First-principles data

When cristobalite-type boron arsenate (-1.2% biaxial strain in the (110) plane) is calculated with GGA-PBEsol, the softest optical mode frequency at q = 0 (negative if unstable) is 204.2 cm⁻¹, the mean κ_lat (T = 300 K) is 34.80 W/(m·K), the κ_L (⊥ c, 300 K) is 36.68 W/(m·K), the κ_ph ∥ c at 300 K is 31.04 W/(m·K) and the average κ_L at 300 K (isotopically pure) is 34.88 W/(m·K).
We ran rev-vdW-DF2 on Y2ZrP3 [I4/mmm] and found that its softest optical mode frequency at q = 0 (negative if unstable) is 103.7 cm⁻¹.
When L12 Mn3Ge [Pm-3m, No. 221] (+2% biaxial strain in the (001) plane) is calculated with GGA-PBEsol, the softest optical mode frequency at q = 0 (negative if unstable) is 185.3 cm⁻¹.
We ran PET-OMAD-S+D3(BJ) (machine-learned potential) on As4S3O [P1, No. 1] (+3% biaxial strain in the (001) plane) and found that its softest optical mode frequency at q = 0 (negative if unstable) is 44.55 cm⁻¹.
When ScSeF [P4/nmm, No. 129] is calculated with r²SCAN, the softest optical mode frequency at q = 0 (negative if unstable) is 121.8 cm⁻¹, the mean κ_lat (T = 300 K) is 3.636 W/(m·K), the κ_L (⊥ c, 300 K) is 4.513 W/(m·K), the κ_ph ∥ c at 300 K is 1.881 W/(m·K) and the average κ_L at 300 K (isotopically pure) is 3.664 W/(m·K).
When B27 titanium monosilicide (+1% biaxial strain in the (001) plane) is calculated with HSE, the softest optical mode frequency at q = 0 (negative if unstable) is 177.3 cm⁻¹.
When CsRb2BiF6 [R3] is calculated with GGA-PBEsol, the softest optical mode frequency at q = 0 (negative if unstable) is 59.46 cm⁻¹, the ε_∞ (isotropic average) is 2.300, the directionally averaged long-wavelength refractive index is 1.517 and the birefringence (n_e − n_o) is -0.013.
We ran r²SCAN on lithium oxide (Li2O) [P4_2/mnm, No. 136] (-2.4% biaxial strain in the (110) plane) and found that its softest optical mode frequency at q = 0 (negative if unstable) is 132.1 cm⁻¹, its ε_∞ (isotropic average) is 2.812 and its directionally averaged long-wavelength refractive index is 1.677. When unstrained Li2O (Fm-3m) is measured, the electronic permittivity is 2.68 (infrared reflectivity) and the refractive index is 1.644 (at 589.3 nm, 293 K).